Computed values

In2Ga3As5 (C2), (100) surface, 9.2 Å film | DFT-PBEsol | CBM depth below vacuum: 4.00 eV
Mg2PCl (No. 187), (11-20) facet, 11.2 Å film | DFT (LDA) | CBM depth below vacuum: 4.06 eV
Ge2Sb2Se5 (No. 164), atomically thin sheet, 1 layer | DFT (LDA) | CBM depth below vacuum: 4.95 eV
ε-indium monoselenide, atomically thin sheet, 2 layers | DFT (LDA) | CBM depth below vacuum: 5.00 eV; vs measured: InSe (layered, R3m): electron affinity = 4.45 eV (few layers)
Al2GaAsSb2 (No. 156), (11-20) facet, 6.4 Å film | revPBE | CBM depth below vacuum: 4.62 eV
Cd4SeTe3 (R3m), (11-20) surface, 11.5 Å film | DFT-PBE | CBM depth below vacuum: 4.20 eV
Cr2F3Cl3 (No. 146), atomically thin sheet, 1 layer | LDA+U (remark: doubtful) | CBM depth below vacuum: 5.03 eV
barium orthostannate, (001) slab, about 13 Å thick | DFT (LDA) | CBM depth below vacuum: 1.40 eV
stishovite (silica), (110) facet, 11.9 Å film | DFT-PBE | CBM depth below vacuum: 3.97 eV; vs measured: SiO2 (phase not stated): electron affinity = 0.9 eV
MgO (Fm-3m), (110) surface, 9.0 Å film | HSEsol | CBM depth below vacuum: 2.40 eV; vs measured: MgO (Fm-3m): electron affinity = 0.85 eV
brucite H2MgO2, atomically thin sheet, 1 layer | r2SCAN+rVV10 | CBM depth below vacuum: 0.74 eV
zinc-blende hafnium carbide, (110) facet, 10.7 Å film | revTPSS | CBM depth below vacuum: 2.89 eV
aluminum gallium arsenide (Al2GaAs3) (No. 44), (010) facet, 12.2 Å film | RPBE | CBM depth below vacuum: 3.85 eV
zinc-blende mercury selenide, (110) facet, 11.1 Å film | PBE+D3(BJ) | CBM depth below vacuum: 4.97 eV
Mo3SSe3Te2, neutral Se vacancy (site 2 of 3) in a sheet, 27-atom cell | DFT-PBEsol (remark: doubtful) | CBM depth below vacuum: 4.38 eV
In2AlP2As (Cm), (010) surface, 6.2 Å film | DFT-PBEsol | CBM depth below vacuum: 4.78 eV
cuprite cuprous oxide, (111) facet, 4.9 Å film | DFT-PBE | CBM depth below vacuum: 4.45 eV; vs measured: Cu2O (cuprite, Pn-3m): electron affinity = 3.1 eV (300 K, approximate value)
ordered Ga0.5Al0.5N (No. 123), (110) facet, 4.1 Å film | PBE+D3(BJ) | CBM depth below vacuum: 3.20 eV
ordered Cd0.5Zn0.5S0.5Se0.5 (No. 156), (11-20) facet, 6.1 Å film | HSE06@PBE | CBM depth below vacuum: 3.73 eV
t-hafnium oxide, (100) facet, 5.4 Å film | DFT-PBE | CBM depth below vacuum: 2.24 eV; vs measured: HfO2 (phase not stated): electron affinity = 2.5 eV
InSbSe3, neutral point defect v_{Se} (next to 3 Sb) in a sheet, 35-atom cell | DFT-PBEsol (remark: doubtful) | CBM depth below vacuum: 5.19 eV
BiCdO2Cl (No. 11), atomically thin sheet, 1 layer | PBE+D3(BJ) | CBM depth below vacuum: 3.73 eV
monoclinic zirconia (No. 14), (001) facet, 10.6 Å film | PBE0@PBE | CBM depth below vacuum: 2.17 eV; vs measured: ZrO2 (phase not stated): electron affinity = 2.4 eV
quartz-type germanium dioxide, (0001) facet, 9.5 Å film | HSE06@PBE | CBM depth below vacuum: 4.06 eV
MoSeTe (No. 156), atomically thin sheet, 2 layers | MS2 (remark: doubtful) | CBM depth below vacuum: 4.94 eV
ordered PbS0.5Se0.5 (No. 166), (11-20) facet, 4.3 Å film | revPBE | CBM depth below vacuum: 2.80 eV
silver diphosphide (No. 14), (001) facet, 14.5 Å film | DFT-PBE | CBM depth below vacuum: 4.88 eV
antifluorite Na2Se (Fm-3m), (110) surface, 9.7 Å film | DFT (LDA) | CBM depth below vacuum: 2.87 eV
tin zinc oxide (Sn5ZnO6) (No. 25), atomically thin sheet, 2 layers | vdW-DF (remark: doubtful) | CBM depth below vacuum: 2.73 eV
CdCl2-type cadmium bromide, atomically thin sheet, 1 layer | DFT (LDA) | CBM depth below vacuum: 4.00 eV
2H-gallium(II) sulfide, atomically thin sheet, 1 layer | DFT-r2SCAN | CBM depth below vacuum: 3.66 eV
barium calcium arsenide (BaCa2As2) (No. 36), (100) facet, 6.9 Å film | HSE06@PBE | CBM depth below vacuum: 2.82 eV